When the Cd-In-Ta-Pd compound Cd3InTa2Pd18 (I4mm) is calculated with PET-OMAD-S (machine-learned potential), the average volume per atom is 15.3 Å^3/atom.
We ran PET-OMat-S (machine-learned potential) on bismuth oxyselenide (I4/mmm) and found that its average volume per atom is 19.1 Å^3/atom. As measured, it has a volume of 18.49 Å³/atom (diffraction).
We ran r²SCAN on Pd7Al (I4/mmm) (+0.8% biaxial strain in the (001) plane) and found that its average volume per atom is 14.8 Å^3/atom.
We ran PBEsol on the Y-Ni-Al compound YNi7Al4 (Pm) and found that its average volume per atom is 12.9 Å^3/atom.
We ran PET-OMat-S (machine-learned potential) on the zirconium iridium silicide ZrIr2Si (Cmcm) (-0.75% (010) biaxial strain) and found that its average volume per atom is 15.6 Å^3/atom.
When the Ta-Ru-Co-Ni compound Ta2Ru4CoNi (P4/mmm) ([001] axis strained uniaxially by -1%) is calculated with r²SCAN, the average volume per atom is 13.7 Å^3/atom.
When FeIr6Al (P4/mmm) (spins parallel) is calculated with LDA, the average volume per atom is 13.4 Å^3/atom.
When In2Al5GaTe4S4 (Cm) (+3.6% (100) biaxial strain) is calculated with r2SCAN+D3(BJ), the average volume per atom is 28.1 Å^3/atom.
When the Ag-In compound Ag13In3 (Amm2) ([100] axis strained uniaxially by +1%) is calculated with MACE-MPA-0 (machine-learned potential), the average volume per atom is 18.8 Å^3/atom.
When RbAgSiCl6 (P312) is calculated with PBEsol+D3(BJ), the average volume per atom is 27.0 Å^3/atom.
We ran SCAN on the Re-Ir compound Re3Ir (Pm-3m) (-2% (001) biaxial strain) and found that its average volume per atom is 13.8 Å^3/atom.
When Zr3Se2Te4 (P-3m1) (-2.25% (0001) biaxial strain) is calculated with LDA, the average volume per atom is 25.9 Å^3/atom.
We ran SOGGA11 on the Mg-Zr-Zn compound MgZrZn (P4/nmm) and found that its average volume per atom is 20.8 Å^3/atom.
We ran HSE06 on the Nb-V compound Nb6V7 (R-3m) and found that its average volume per atom is 15.5 Å^3/atom.
When Mg2Cd3S3Se2 (Imm2) ([001] axis strained uniaxially by +0.5%) is calculated with HSE06, the average volume per atom is 25.7 Å^3/atom.
When C14H4S12 (P-1) (-2% (001) biaxial strain) is calculated with r2SCAN+D3(BJ), the average volume per atom is 14.8 Å^3/atom. Experimentally, unstrained C14H4S12 (P-1) has a volume of 15.67 Å³/atom (292 K, diffraction).
When Pb2CuInO3S (P4/nmm) is calculated with r²SCAN, the average volume per atom is 16.4 Å^3/atom.
When PdNiSi (P4/nmm) is calculated with LDA, the average volume per atom is 12.2 Å^3/atom.
We ran LDA on the strontium tungsten titanium oxide Sr2WTiO6 (C2/m) and found that its average volume per atom is 11.9 Å^3/atom.
We ran SOGGA on ZnCdHg3S2Te3 (Pm) (+1% (001) biaxial strain) and found that its average volume per atom is 29.2 Å^3/atom.
When MgZr2Pt9 (P4/mmm) is calculated with r²SCAN, the average volume per atom is 15.9 Å^3/atom.
We ran r²SCAN on Pt3Cu4 (R3m) (+2% biaxial strain in the (0001) plane) and found that its average volume per atom is 13.7 Å^3/atom.
When the Mo-Pd compound MoPd (Pmma) is calculated with r²SCAN, the average volume per atom is 15.0 Å^3/atom.
When C3H6N8 (P-1) is calculated with HSE06+D3(BJ), the average volume per atom is 8.6 Å^3/atom. Experiment gives it a volume of 8.57 Å³/atom (150 K, diffraction).
When TiWPt2Al4 (Pmm2) (-2% biaxial strain in the (001) plane) is calculated with EAM (force field) (remark: doubtful: it relaxed to a cell whose proportions differ from the given one's by over 8%), the average volume per atom is 16.2 Å^3/atom.
We ran r2SCAN+rVV10 on ruthenium(VIII) oxide (C2/c) (+2% (001) biaxial strain) and found that its average volume per atom is 14.6 Å^3/atom.
We ran rigid-ion Morse (force field) on Ruddlesden–Popper Sr3Ti2O7 and found that its average volume per atom is 13.1 Å^3/atom. As measured, it has a volume of 12.92 Å³/atom (diffraction).
We ran r2SCAN+rVV10 on the Li-Hg-Bi compound LiHgBi (Cmcm) and found that its average volume per atom is 23.3 Å^3/atom.
When wurtzite aluminum antimonide (P6_3mc) is calculated with AM05, the average volume per atom is 29.7 Å^3/atom. In the lab, AlSb (F-43m) shows a volume of 28.86 Å³/atom (diffraction).
We ran PBEsol on the magnesium ruthenium oxide Mg2Ru3O8 (C2/m) (remark: doubtful) and found that its average volume per atom is 10.7 Å^3/atom.
We ran PET-MAD-S 1.6+D3(BJ) (machine-learned potential) on C8H6I2N2 (Pca21) and found that its average volume per atom is 13.3 Å^3/atom.
We ran r²SCAN on the calcium palladium copper phosphide Ca2PdCuP2 (P-6m2) and found that its average volume per atom is 19.2 Å^3/atom.